Simulation summary

Cr1 Mg2 Mo1 O8 in I-4m2 by MACE-MPA-0 (machine-learned potential) (remark: without LO-TO splitting) => highest zone-center phonon 932 cm-1
barium dioxide in Pnma by SevenNet-0+D3(BJ) (machine-learned potential) => formation energy -2.0 eV/atom [measured: BaO2 (tetragonal, I4/mmm): formation enthalpy -630 kJ/mol (298 K)]
titanium(IV) sulfide, sheet, at the lattice parameters of SnS2 by DFT-HSE06 => ionization potential 6.9 eV
PbGeO2 in Cmc21 by DFT (LDA) => electron effective mass 0.40 m_e
Al1 Co1 Cu1 in P3m1 by SevenNet-0 (machine-learned potential) => formation energy -0.1 eV/atom
4H-ZnS in P63mc by DFT-PBE => hole mass (harmonic mean over directions) 0.399 m_e [measured: ZnS (phase not stated): hole mass 0.57 m_e (average weighted mass)]
La2YLuO6 in Pm by DFT-PBE (remark: doubtful) => electron effective mass 1.70 m_e
In1 Na1 O1 in P-42m by DFT-r2SCAN => formation energy -0.8 eV/atom
Ge2 S5 Sb2 in Cm, (001) in-plane biaxial strain of -1% by DFT-r2SCAN => longest distance from S to its first shell of neighbours 3.272 Å, strain normal to the (001) plane 0.386 %
Al1 Ga1 P2 in P3m1 by PET-OMAD-S (machine-learned potential) => volume 20 Å³/atom
litharge (lead monoxide), (001) in-plane biaxial strain of +2.25% by PBE0@PBE => calculated smallest direct gap 3.877 eV [measured: unstrained PbO (P4/nmm): smallest direct gap 2.84 eV (300 K, optical absorption)]
Au2 Co1 Cu3 in P2/m, +1% biaxial strain in (001), no Poisson relaxation by DFT-PBE => magnetic moment 0.3 μB/atom